Crystal, Symmetry, Method, Result, experiment
TaNi9Si2, P4/mmm, r²SCAN, Fermi-level DOS including spin-orbit effects 0.30 per eV per atom; cohesive energy including spin-orbit coupling 5.22 eV per atom, -
C13H17FO2, C2, r2SCAN+rVV10, mean C Bader volume 9.4 Å3; mean H Bader volume 6.4 Å3; mean O Bader volume 14.7 Å3; mean F Bader volume 16.2 Å3, -
Cs3HgZn2F9, P-3m1, r²SCAN, splitting of the top two valence bands 0.00 eV, -
PuGa, Immm, r²SCAN, mean Pu Bader volume 22.8 Å3; mean Ga Bader volume 21.7 Å3, -
Rb3Hg2Br5Cl2, I4/mmm, r2SCAN+rVV10, mean Rb Bader volume 30.7 Å3; mean Hg Bader volume 20.0 Å3; mean Br Bader volume 36.4 Å3; mean Cl Bader volume 39.7 Å3, -
MnIn3Cl5, I4/mcm, r2SCAN+U+rVV10, net magnetic moment μ 0.0 μB/atom, -
CaCdMnF6, P42nm, r2SCAN+U, shortest Mn–F bond length 2.12 Å; shortest Cd–F bond length 2.21 Å; shortest Ca–F bond length 2.23 Å, -
C10H16Br3HgN, P-1, r2SCAN+rVV10, E_hull 112 meV/atom; energy of cohesion 4.20 eV per atom; mass per unit volume 2.77 g cm⁻³; ΔE_f with SOC -0.181 eV per atom, -
SrRuAl11, C2/m, r²SCAN, EFG V_zz (Sr) -1.73 ×10²¹ V/m²; η_Q(Sr) 0.74; absolute value of the nuclear quadrupole coupling constant of strontium 12.8 MHz; highest nuclear quadrupole resonance frequency of strontium 2.03 MHz; EFG V_zz (Ru) 0.90 ×10²¹ V/m²; η_Q(Ru) 0.71, -
Y2Ni5C3, P4/mbm, r²SCAN, ρλ along the worst axis 46.6 ×10⁻¹⁶ Ω m², -
BaCa2Au2, Cmc2_1, r²SCAN, avg. Bader charge (Ba) 1.17 e; avg. Bader charge (Ca) 1.29 e; avg. Bader charge (Au) -1.88 e, -
SrPd5Sn3, Cmcm, r²SCAN, bare conduction-electron plasma energy E_p 3.39 eV; lowest of the three principal unscreened plasma energies 2.99 eV; energy of the lowest plasmon mode 11.98 eV; plasmonic figure of merit −ε′/ε″ at 633 nm 0.49; solar absorptance of an opaque sample 37 %; visible light transmission (VLT) through a 10 nm film 33 %, -
BaCu2F8, I-4, HSE06, calculated E_g 4.0 eV, -
TlAsO4, Cmcm, r2SCAN+SOC, valence-band spin-splitting energy 0.00 meV; valence-band linear Rashba/Dresselhaus spin-splitting coefficient 0.00 eV Å; magnitude of the conduction-band spin splitting 0.00 meV; conduction-band spin-splitting constant α 0.00 eV Å, -
BaSe3, Pc, HSE06, calculated minimum direct energy gap 1.55 eV; calculated E_g (with SOC) 1.50 eV, "BaSe3 (P-421m): smallest direct gap = 1.7 eV (powder, optical absorption edge), band gap = 1.6 eV (powder, optical absorption edge)"
Ba5Ag4Zn, P4/mmm, r²SCAN, heat of formation -0.2 eV per atom, -
Mg2Ni2In3, C2/m, r²SCAN, wavelength of the dip in R(λ) 520 nm; reflectivity at the dip wavelength 55 %, -
Ag7InF12, R-3, HSE06, calculated E_g 0.0 eV, -
SrAg3Zn2, Cmcm, r²SCAN, PDOS(E_F) of strontium 4d orbitals per eV per atom of Sr 0.65; PDOS(E_F) of silver 4d orbitals per eV per atom of Ag 0.035; PDOS(E_F) of zinc 3d orbitals per eV per atom of Zn 0.007, -
Hf2MnCo6, Fmmm, r²SCAN, PDOS(E_F) of hafnium 5d orbitals per eV per atom of Hf 0.41; PDOS(E_F) of manganese 3d orbitals per eV per atom of Mn 0.27; PDOS(E_F) of cobalt 3d orbitals per eV per atom of Co 0.65, -
Tl3Ce3US8, R-3m, r2SCAN+rVV10, avg. Bader charge (Tl) 0.62 e; avg. Bader charge (Ce) 1.88 e; avg. Bader charge (U) 2.12 e; avg. Bader charge (S) -1.20 e, -
Ba2AuSn2, C2/m, r²SCAN, PDOS(E_F) of barium 5d orbitals per eV per atom of Ba 0.55; PDOS(E_F) of gold 5d orbitals per eV per atom of Au 0.12; PDOS(E_F) of tin 5s orbitals per eV per atom of Sn 0.012; PDOS(E_F) of tin 5p orbitals per eV per atom of Sn 0.89, -
Mg2Rh5B2Sb, P4/mbm, r²SCAN, mean imaginary part of the interband dielectric function from 800 to 2500 nm 32, -
Li4TaO5, I4/m, r²SCAN, reflectance at a wavelength of 450 nm 6 %; reflectance at a wavelength of 550 nm 4 %; reflectance at a wavelength of 633 nm 9 %; reflectance at a wavelength of 650 nm 12 %, -